Calculated properties

Task: estimate the rSCAN result for Li2GeSe3 (Imm2).
Answer: calculated Eg (direct) 0.983 eV

Q: What does evGW0@r2SCAN give for AlHg2CuSe4 (I-42m)?
A: The calculated Eg (direct) is 0.451 eV.

Q: What does HSE06@PBE give for Ga3In5Te8 (P3m1)?
A: The calculated Eg (direct) is 0.860 eV.

Q: What does PBE0 give for Zr2TiS5Se (Cm) (-2.25% biaxial strain in the (001) plane)?
A: The calculated Eg (direct) is 1.945 eV and the median photon energy of the optical transitions is 5.090 eV.

Q: What does r2SCAN0 give for stannite HgCu2SiTe4 (I-42m) (at 2 GPa)?
A: The calculated Eg (direct) is 1.720 eV.

Q: What does r2SCANh give for Sn2ZrBaO6 (P4mm)?
A: The calculated Eg (direct) is 4.167 eV.

Task: estimate the DFT-PBEsol result for AlFeKH6 (P312) (on the lattice of KOsAlH6).
Answer: calculated Eg (direct) 1.209 eV

Task: estimate the DFT-HSE06 result for β-digallium triselenide (+5.4% shear strain between [100] and [010]).
Answer: calculated Eg (direct) 2.080 eV
In the lab, unstrained Ga2Se3 (β, Cc) shows a band gap of 1.98 eV (300 K, electrical).

Q: What does rev-vdW-DF2 give for CuBiO2 (P21/m)?
A: The calculated Eg (direct) is 1.214 eV.

Q: What does TASK give for beta-gallium(II) selenide (P6_3/mmc) (+1% uniaxial strain along [0001])?
A: The calculated Eg (direct) is 2.419 eV.
When unstrained GaSe (P63/mmc) is measured, the smallest direct gap is 1.97 eV (powder, diffuse reflectance).

Q: What does DFT-HSE06 give for KYSe2 (R-3m)?
A: The calculated Eg (direct) is 3.682 eV.

Task: estimate the DFT-HSE06 result for MgCd5SeTe5 (P3m1).
Answer: calculated Eg (direct) 1.578 eV and orientationally averaged effective hole mass (harmonic average) 0.285 m₀